At the PBEsol level, AlIrMnTa (space group F-43m, cubic) (-0.75% uniaxial strain along [111]) (remark: without LO-TO splitting) shows a top zone-centre optical mode of 327 cm^-1.
At the rVV10 level, CaI₆MgTl₂ (space group Pm, monoclinic) (remark: without LO-TO splitting) shows a top zone-centre optical mode of 205 cm^-1.
At the EAM (force field) level, AuPdTi₄ (space group Cmmm, orthorhombic) (remark: doubtful: it relaxed to a cell whose proportions differ from the given one's by over 8%; without LO-TO splitting) shows a top zone-centre optical mode of 267 cm^-1.
At the PBEsol level, Al₄As₅Ga₄P₃ (space group Cm, monoclinic) (remark: without LO-TO splitting) shows a top zone-centre optical mode of 427 cm^-1.
According to HSE06, Cu₂InSb₂Sn (space group R3m, rhombohedral) (remark: without LO-TO splitting) has a top zone-centre optical mode of 162 cm^-1.
At the PET-MAD-S 1.6 (machine-learned potential) level, In₂Nb (space group P4/mmm, tetragonal) (remark: without LO-TO splitting) shows a top zone-centre optical mode of 192 cm^-1.
At the PBEsol level, NaHTe (space group P21/m) (remark: without LO-TO splitting) shows a top zone-centre optical mode of 1947 cm^-1.
At the HSE06 level, CaIrSn (space group P4/nmm, tetragonal) (+3% biaxial strain in the (001) plane, other dimensions held) (remark: without LO-TO splitting) shows a top zone-centre optical mode of 199 cm^-1.
At the PBEsol level, InSb₂Sn (space group R-3m, rhombohedral) (remark: without LO-TO splitting) shows a top zone-centre optical mode of 121 cm^-1.
At the PBEsol level, columbite-type O₂Sn (+0.8% biaxial strain in the (001) plane) (remark: without LO-TO splitting) shows a top zone-centre optical mode of 702 cm^-1. In experiments on unstrained O2Sn (rutile, P42/mnm), the highest zone-centre phonon is 776 cm⁻¹ (single crystal, B2g, Raman).
At the HSE12 level, GeZr (space group Cmcm, orthorhombic) (-3% biaxial strain in the (001) plane) (remark: without LO-TO splitting) shows a top zone-centre optical mode of 276 cm^-1.
According to r2SCAN, stannite Cu₂HgSiTe₄ (remark: without LO-TO splitting) has a top zone-centre optical mode of 350 cm^-1.
At the PET-OMAD-S (machine-learned potential) level, Ti4InC2As (space group P-6m2) (remark: without LO-TO splitting) shows a top zone-centre optical mode of 624 cm^-1.
At the HISS level, Ba₂GeO₄ (space group I4/mmm, tetragonal) (+2% uniaxial strain along [001]) (remark: without LO-TO splitting) shows a top zone-centre optical mode of 552 cm^-1.
At the r²SCAN+D3(BJ) level, S₂Sn (space group R-3m, rhombohedral) (+1.6% biaxial strain in the (0001) plane) (remark: without LO-TO splitting) shows a top zone-centre optical mode of 351 cm^-1. Experimentally, unstrained S2Sn (P-3m1) has a highest zone-centre phonon of 339 cm⁻¹ (single crystal, room-temperature far-infrared reflectivity).
At the PBEsol level, NaSrSCl (space group R3m) (remark: without LO-TO splitting) shows a top zone-centre optical mode of 224 cm^-1.
According to r2SCAN, AuBO₂ (space group Cc, monoclinic) (remark: without LO-TO splitting) has a top zone-centre optical mode of 1347 cm^-1.
According to LDA, Cd₂GeSc (space group P4/mmm, tetragonal) (remark: without LO-TO splitting) has a top zone-centre optical mode of 220 cm^-1.
At the PBEsol level, EuGaSiZn₂ (space group I4mm, tetragonal) (remark: without LO-TO splitting) shows a top zone-centre optical mode of 351 cm^-1.
According to GAM, AlRbSi (space group P-6m2, hexagonal) (on the lattice of CsAlSi) (remark: without LO-TO splitting) has a top zone-centre optical mode of 424 cm^-1.
At the vdW-DF-cx level, alpha-GeSe (remark: without LO-TO splitting) shows a top zone-centre optical mode of 216 cm^-1. In experiments on GeSe (gamma, hexagonal layered, P63mc), the highest zone-centre phonon is 269 cm⁻¹ (Raman spectroscopy).
According to WC, RbBrF6 (space group R-3m) (+3% biaxial strain in the (10-10) plane, other dimensions held) (remark: without LO-TO splitting) has a top zone-centre optical mode of 531 cm^-1. As measured, unstrained RbBrF6 (R-3) has a highest zone-centre phonon of 564 cm⁻¹ (powder, Raman spectroscopy at room temperature).
At the PBEsol level, CsIO₃ (space group R3m, rhombohedral) (remark: without LO-TO splitting) shows a top zone-centre optical mode of 727 cm^-1.
According to PBEsol, CsRbLiRhBr6 (space group P3m1) (-1.5% biaxial strain in the (11-20) plane) (remark: without LO-TO splitting) has a top zone-centre optical mode of 300 cm^-1.
According to r²SCAN+D3(BJ), PtS₆SnTi (space group R3, rhombohedral) (at 2 GPa) (remark: without LO-TO splitting) has a top zone-centre optical mode of 341 cm^-1.
At the HSE06 level, NbRuIrCo (space group Pmmm) (+1.6% biaxial strain in the (001) plane, other dimensions held) (remark: without LO-TO splitting) shows a top zone-centre optical mode of 214 cm^-1.
At the EAM (force field) level, CuNiZr₄ (space group P4/mmm, tetragonal) (remark: without LO-TO splitting) shows a top zone-centre optical mode of 215 cm^-1.
At the SevenNet-l3i5 (machine-learned potential) level, C₅Si₃Ta₂ (space group P3m1, trigonal) (-0.75% uniaxial strain along [0001]) (remark: without LO-TO splitting) shows a top zone-centre optical mode of 852 cm^-1.
According to PBEsol, Al₂As₄SnZn (space group I-42m, tetragonal) (remark: without LO-TO splitting) has a top zone-centre optical mode of 355 cm^-1.
At the PET-OMat-S (machine-learned potential) level, CIrV₂ (space group R3m, rhombohedral) (+0.5% uniaxial strain along [11-20]) (remark: without LO-TO splitting) shows a top zone-centre optical mode of 725 cm^-1.
According to PBEsol, ZrGa2-type Al₂Ti (+4.5% shear strain between [100] and [001]) (remark: without LO-TO splitting) has a top zone-centre optical mode of 379 cm^-1.
According to HSE06, Ba2ZnCd (space group Fm-3m) (remark: without LO-TO splitting) has a top zone-centre optical mode of 88 cm^-1.